Simulation summary

SCAN gives NaCl-type yttrium monosulphide a longitudinal sound speed of 5.87 km/s, a transverse elastic wave velocity of 3.15 km/s and a Debye temperature T_D of 358 K. In the lab, YS (Fm-3m) shows a longitudinal speed of sound of 5.794 km/s (single crystal, isotropic average of ultrasonic single-crystal elastic constants), a transverse speed of sound of 3181 m/s (NaCl type, polycrystal) and a Debye temperature of 370 K (from elastic constants, calculated from measured sound velocities, sound velocity).
PBE0 gives Li2MoO4 (R-3) a Debye temperature T_D of 355 K.
r2SCANh gives indium sesquitelluride (Imm2, No. 44) a formation enthalpy of -0.48 eV/atom. In the lab, In2Te3 (F-43m) shows a formation enthalpy of -45.8 kcal/mol (298 K).
DD-r2SCANH gives zircon dysprosium orthovanadate (r2SCAN-optimized structure) (remark: 4f levels left out) a theoretical direct band gap of 5.54 eV. Measurements on it find a band gap of 3.65 eV (powder, diffuse reflectance).
OFR2 predicts that elemental erbium (P63/mmc, No. 194) has a B_0 of 47 GPa. Measurements on it find a bulk modulus of 44.913 GPa (298 K, isothermal).
r2SCAN+D4 predicts that rock-salt lead monosulfide has a formation enthalpy of -0.68 eV/atom. When it is measured, the formation enthalpy is -98 kJ/mol (298 K).
revPBE predicts that copper(II) aluminate spinel has a formation enthalpy of -2.07 eV/atom. Measurements on it find a formation enthalpy of -1824 kJ/mol (powder, DSC of the reaction with CO).
vdW-DF-cx gives barium manganese tetrafluoride (Cmc21, No. 36) a B_0 of 54 GPa.
rVV10 gives yttrium trichloride (C2/m, No. 12) a formation enthalpy of -2.50 eV/atom. Experimentally, it has a formation enthalpy of -984 kJ/mol (298 K).
B3LYP gives Ca4Al6WO16 (I-43m) a theoretical direct band gap of 5.80 eV.
r2SCAN predicts that sodium lutetium sulfide (R-3m, No. 166) has a volume per atom of 21.6 Å³ per atom. In the lab, it shows a volume of 21.49 Å³/atom (293 K, diffraction).
optB86b-vdW predicts that lanthanum copper oxytelluride (P4/nmm, No. 129) has a volume per atom of 20.1 Å³ per atom.
revPBE predicts that rutile MnF2 (P42/mnm) has a formation enthalpy of -2.31 eV/atom. Experiment gives MnF2 (P42/mnm) a formation enthalpy of -794.96 kJ/mol (298 K).
r2SCAN+rVV10 gives CuV2S4 (Fd-3m) a formation enthalpy of -1.01 eV/atom.
r2SCAN+rVV10, corrected for spin-orbit coupling gives bismuthinite (bismuth sulphide) a formation enthalpy of -0.33 eV/atom. Experiment gives it a formation enthalpy of -143.1 kJ/mol (orthorhombic, 298 K).
PBE gives beta-dimolybdenum nitride a c33 of 380 GPa, a c44 of 50.2 GPa and a c66 of 149 GPa.
AM05 gives rock-salt thulium monoarsenide (remark: 4f levels left out) a theoretical band gap of 0.00 eV.
optB86b-vdW gives yttrium tetraboride (P4/mbm, No. 127) a formation enthalpy of -0.63 eV/atom. Experimentally, it has a formation enthalpy of -261.7 kJ/mol, or -0.5425 eV/atom (UB4 type, 298 K, reaction calorimetry with Pt).
AM05 gives perovskite sodium magnesium trifluoride (Pnma, No. 62) a modulus of elasticity in shear (isotropic) of 41.8 GPa, an isotropic Young's modulus of 104 GPa, a polycrystalline Poisson's ratio ν of 0.244, a c11 of 129 GPa, a c12 of 38.3 GPa and a c13 of 45.8 GPa. In experiments on it, the shear modulus is 46.7 GPa (perovskite, 298 K, Voigt-Reuss-Hill average).
RPBE predicts that orthorhombic heptachromium tricarbide has a theoretical band gap of 0.00 eV. When Cr7C3 (phase not stated) is measured, the band gap is 0 eV (metallic, no gap).
PET-MAD, Reuss's bound at 300 K, on a structure that the potential relaxed and DFT didn't predicts that bcc molybdenum has a B_0 of 176 GPa. In experiments on it, the bulk modulus is 259.77 GPa (cubic, 298 K).
revTPSS predicts that Na3MoO4Cl (P4/nmm) has a unit-cell edge length a of 7.553 angstrom and a unit-cell edge length c of 5.376 angstrom. Measurements on it find a = 7.494, c = 5.341 Å (296 K, diffraction).
optB86b-vdW gives calcium subnitride (R-3m, No. 166) a formation enthalpy of -0.91 eV/atom.
optB88-vdW gives Ag2CrO4 (Pnma) a unit-cell edge length a of 10.045 angstrom, a b of 6.954 angstrom and a unit-cell edge length c of 5.588 angstrom. As measured, it has a = 10.063, b = 7.029, c = 5.54 Å (diffraction, on the paper's own axes).